Task: estimate the optB88-vdW result for Sb on the Pb site in TiHfPb2O6 (P4mm) (1 in 8) (remark: doubtful: the moment doesn't fit the electron count, so bands are partly filled on this k-mesh).
Answer: net spin moment of the cell 0.706 μB and largest spin moment on one atom 0.184 μB

Q: What does optB86b-vdW give for a two-dimensional structure of Ge2SSe (P2_1/m) (4 layers)?
A: The ionization energy is 4.95 eV.
In experiments on Ge2SSe (alloy, Pnma), the ionisation energy is 5.6 eV (XPS).

Task: estimate the DFT (PBEsol) result for a neutral H interstitial in Al12Mo (Im-3) (26-atom cell, Mo-rich) (remark: doubtful).
Answer: formation energy 0.35 eV

Task: estimate the AM05 result for a neutral Cd-on-Mg antisite in Cd2Mg2SeTe3 (Pmmm) (32-atom cell, from the pure elements) (remark: doubtful: it includes the strain energy of another functional's geometry).
Answer: formation energy 1.28 eV

Q: What does r2SCAN meta-GGA give for SnSi4C5 (I-4m2)?
A: The theoretical band gap is 1.44 eV.

Task: estimate the DFT (PBE) result for the (001) facet of rock-salt silver monochloride (Fm-3m) (16.8 Å film).
Answer: surface energy 0.13 J/m2

Q: What does DFT (PBEsol) give for La on the Zr site in hafnium zirconate (Pban) (1 in 4)?
A: The net spin moment of the cell is 0.965 μB and the largest spin moment on one atom is 0.075 μB.

Q: What does PBE+D3 give for CdZnTe2 (P-4m2) (remark: doubtful: the pseudopotential, basis or grid may have caused an error)?
A: The highest zone-centre vibration of the computed cell is 162.2 cm⁻¹.

Q: What does r2SCAN meta-GGA give for a neutral Sb vacancy in skutterudite cobalt triantimonide (32-atom cell) (remark: doubtful: the moment doesn't fit the electron count, so bands are partly filled on this k-mesh)?
A: The net spin moment of the cell is 1.5 μB and the largest spin moment on one atom is 0.783 μB.

Q: What does DFT (PBE) give for the (111) facet of PtAg3 (Pm-3m) (4.6 Å film) (remark: doubtful)?
A: The density of states within about 0.2 eV of the Fermi level is 0.428 states/eV per atom.

Q: What does DFT (PBEsol) give for a neutral N vacancy (next to 6 In) in In2YN3 (P-3m1) (24-atom cell)?
A: The theoretical gap between filled and empty levels is 0.000 eV.

Q: What does DFT (PBEsol) give for a neutral Cu vacancy (next to 4 Al and 8 Pt) in Al3Cu3AgPt5 (P2/m) (24-atom cell, from the pure elements)?
A: The formation energy is 1.20 eV.

Task: estimate the DFT (PBEsol) result for Bi substituting for Te (next to 1 Cd and 3 Hg) in Cd2HgSTe2 (P3m1) (1 in 8).
Answer: substitution energy 1.10 eV

Q: What does DFT (PBE) give for the (11-20) surface of K4ZnP2 (R-3m) (5.6 Å film)?
A: The electron affinity is 0.42 eV.

Task: estimate the DFT (PBE) result for PdPtSi2 (Pmc2_1).
Answer: volume 15.2 Å³/atom

Q: What does DFT (PBEsol) give for a (110)-cut slab of PdRh (about 8 Å thick ({100} on the underlying cubic axes), with Fe for the outermost Pd)?
A: The work function is 4.87 eV.

Q: What does DFT-LDA give for AlSc4N5 (C2/m) (remark: doubtful: the gap is so narrow that the bands may be crossed or inverted)?
A: The theoretical band gap is 0.13 eV.

Q: What does DFT (PBEsol) give for IrMo (P-6m2)?
A: The lattice constant a is 2.751 Å and the lattice constant c is 4.441 Å.

Task: estimate the DFT (PBEsol) result for N substituting for O in cubic BaZrO3 (Pm-3m) (16.7% N) (remark: doubtful).
Answer: largest spin moment on one atom 0.630 μB

Task: estimate the DFT (PBE) result for gamma-elemental iron (remark: not the ground state).
Answer: net magnetic moment 1.02 μB/atom
Experimentally, Fe (fcc, Fm-3m) has a saturation moment per atom of 2.5 μB (film, metastable fcc, epitaxial, high-spin, lattice constant 3.65 A).

Q: What does r2SCAN+D4 give for a two-dimensional structure of BiSbTe3 (R3m) (1 layer)?
A: The mean electron effective mass is 0.11 m_e.

Task: estimate the DFT (PBEsol) result for the (11-20) facet of Ga2PSb (R3m) (6.1 Å film) (remark: doubtful).
Answer: density of states within about 0.2 eV of the Fermi level 0.101 states/eV per atom

Task: estimate the DFT (PBEsol) result for ZnCd3As8 (C222).
Answer: mean distance from Zn to its 4 nearest neighbours 2.528 Å

Task: estimate the DFT (PBEsol) result for the (110) surface of TaTiRu2 (P4/mmm) (6.5 Å film).
Answer: work function 4.68 eV

Task: estimate the DFT (PBEsol) result for the (10-10) facet of anti-CdI2-type dititanium monoxide (7.7 Å film).
Answer: mean distance to the nearest neighbour 2.036 Å, distance between the film's outermost nuclei 6.387 Å and shortest distance between two atoms 1.977 Å

Q: What does r2SCAN+SOC give for a neutral Sn-on-Zr antisite (next to 8 Zr) in SnZr3 (Fm-3m) (32-atom cell)?
A: The density of states within about 0.4 eV of the Fermi level is 0.980 states/eV per atom.

Q: What does r2SCAN meta-GGA give for Al3GaPAs3 (R3m)?
A: The theoretical band gap is 1.56 eV.

Task: estimate the DFT (PBE) result for the (001) surface of C49 TiSi2 (Cmcm) (5.4 Å film).
Answer: surface energy 1.68 J/m2

Task: estimate the PBEsol+D3(BJ) result for a two-dimensional structure of BiSbSTe2 (R3m) (1 layer) (remark: doubtful).
Answer: ionization energy 5.13 eV

Q: What does PBE+D4 give for the (11-20) facet of disilver monofluoride (P-3m1) (7.2 Å film)?
A: The density of states within about 0.2 eV of the Fermi level is 0.136 states/eV per atom.

Q: What does r2SCAN meta-GGA give for CuInSe2 (P-4m2)?
A: The lattice constant a is 4.124 Å and the lattice constant c is 5.783 Å.

Task: estimate the DFT (PBE) result for the (010) surface of FeAsCl (Pmn21) (11.4 Å film) (remark: doubtful).
Answer: electron affinity 4.66 eV